Crystal & Symmetry & Case & Theory & Remark & Calculated VBM–CBM gap [eV] & experiment \\
\hline
Na$_{4}$Sb$_{4}$Se$_{7}$S & R3m, #160 & - & PW91 & - & 0.75 & - \\
Janus SnSSe & P3m1 & sheet, 4 layers & HSE06 & doubtful: the run may have ended in a false, metastable or unconverged electronic or spin state & 1.23 & SnSSe (alloy, P-3m1): band gap = 1.59 eV (nanostructure, diffuse reflectance) \\